Calculated properties

1. monoclinic La2 O9 Si1 Ti2 in C2/m, No. 12: HISS volume per atom 12.3 A^3/atom [expt.: volume 12.42 Å³/atom (diffraction)]